Simulation summary

Within hybrid DFT (HSE06), CaFe4(AsO4)2(SO4)4 (space group Fddd) is found to have a calculated min. direct gap of 3.20 eV and a calculated band gap with SOC of 3.18 eV.

MgBeTe2 (space group P41212) was studied in hybrid DFT (HSE06), where its calculated min. direct gap equals 3.04 eV and its calculated band gap with SOC equals 2.75 eV.

Within hybrid DFT (HSE06), IrSiSe3 (space group R-3) is found to have a calculated min. direct gap of 1.63 eV and a calculated band gap with SOC of 1.58 eV.

Within hybrid DFT (HSE06), NbFeOsAl (space group F-43m) is found to have a calculated min. direct gap of 0.92 eV and a calculated band gap with SOC of 0.85 eV.

Within hybrid DFT (HSE06), Sr12Ge3SiO8 (space group P42/nmc) is found to have a calculated min. direct gap of 1.51 eV and a calculated band gap with SOC of 1.47 eV.

Within hybrid DFT (HSE06), tellurium(IV) oxide (space group C2/c) is found to have a calculated min. direct gap of 3.77 eV. Measurements on TeO2 (alpha-TeO2 (paratellurite), P41212) find a smallest direct gap of 3.79 eV (powder, diffuse reflectance spectroscopy).

Within hybrid DFT (HSE06), GaN (space group Pbca) is found to have a calculated min. direct gap of 3.19 eV and a calculated band gap with SOC of 3.18 eV. Measurements on GaN (P63mc) find a band gap of 3.39 eV (300 K). Measurements on GaN (hexagonal) find a band gap of 3.4 eV (298 K, direct, approximate).

Within hybrid DFT (HSE06), Sb2TeSe2 (space group P21/c) is found to have a calculated min. direct gap of 1.33 eV and a calculated band gap with SOC of 1.15 eV.

LaPrF6 (space group P321) was studied in hybrid DFT (HSE06) (remark: 4f levels left out), where its calculated min. direct gap equals 9.86 eV.

VBO4 (space group I-4) was studied in DFT (r2SCAN), where its calculated min. direct gap equals 3.31 eV.

Ba5SrO6 (space group C2/m) was studied in hybrid DFT (HSE06), where its calculated min. direct gap equals 3.48 eV and its calculated band gap with SOC equals 3.44 eV.

Within hybrid DFT (HSE06), GaO(NH2) (space group Pmm2) is found to have a calculated min. direct gap of 4.28 eV.

Sr4YBi2AlO12 (space group P-1) was studied in hybrid DFT (HSE06), where its calculated min. direct gap equals 3.10 eV and its calculated band gap with SOC equals 3.04 eV.

K7Ga9S16 (space group P-1) was studied in hybrid DFT (HSE06), where its calculated min. direct gap equals 3.62 eV and its calculated band gap with SOC equals 3.47 eV.

Within hybrid DFT (HSE06), GaSbO4 (space group P21/c) is found to have a calculated min. direct gap of 3.04 eV and a calculated band gap with SOC of 3.04 eV.

Within hybrid DFT (HSE06), lutetium disilicate (space group P41212) is found to have a calculated min. direct gap of 7.14 eV. When Lu2Si2O7 (C2/m) is measured, the optical gap is 7.15 eV (10 K, exciton peak in synchrotron VUV luminescence excitation).

RbFeSe2 (space group C2/c) was studied in hybrid DFT (HSE06), where its calculated min. direct gap equals 2.30 eV and its calculated band gap with SOC equals 2.04 eV.

Al2SnTe (space group I-42d) was studied in HSEsol, where its calculated min. direct gap equals 1.65 eV, its calculated band gap with SOC equals 1.38 eV, its ρ_calc equals 4.21 g/cm3 and its decomposition energy ΔEd (compound minus competing phases) equals 72 meV/atom.

Within hybrid DFT (HSE06), Si3As4 (space group P-43m) is found to have a calculated min. direct gap of 1.01 eV, a calculated band gap with SOC of 0.90 eV, a ρ_calc of 4.24 g/cm3 and a decomposition energy ΔEd (compound minus competing phases) of 80 meV/atom.

Within DFT (r2SCAN), Ba5Lu2Hf2O11F2 (space group I4/mmm) is found to have a calculated min. direct gap of 3.29 eV.

Within hybrid DFT (HSE06), CaGe(BO3)2 (space group R-3) is found to have a calculated min. direct gap of 6.95 eV.

Within r2SCAN+U, Y2Co2O7 (space group Fd-3m) is found to have a calculated min. direct gap of 1.22 eV.

Ge4Te3Se4 (space group P-3) was studied in hybrid DFT (HSE06), where its calculated min. direct gap equals 0.74 eV and its calculated band gap with SOC equals 0.66 eV.

In3TaO7 (space group C2221) was studied in hybrid DFT (HSE06), where its calculated min. direct gap equals 2.79 eV and its calculated band gap with SOC equals 2.73 eV.